Computed values

In the lab, NaNO2 (Imm2) shows a highest zone-centre phonon of 1327 cm⁻¹ (powder, Raman). revPBE+D3 gives ferroelectric sodium nitrite (remark: without LO-TO splitting) a highest-frequency Γ mode without LO–TO splitting of 1313 1/cm.

In experiments on AlP (F-43m), a = 5.467 Å. GGA-PBEsol predicts that zinc-blende aluminum phosphide [No. 216] has a lattice parameter a of 5.471 angstrom.

r²SCANh predicts that tetragonal manganese(II,III) oxide [No. 141] has a calculated minimum direct band gap of 2.27 eV.

As measured, ZrCl2 (R3m) has a = 3.38 Å (3-layer polytype). r²SCAN gives 3R-zirconium dichloride [No. 160] a lattice parameter a of 3.406 angstrom and a c-axis lattice parameter of 20.396 angstrom.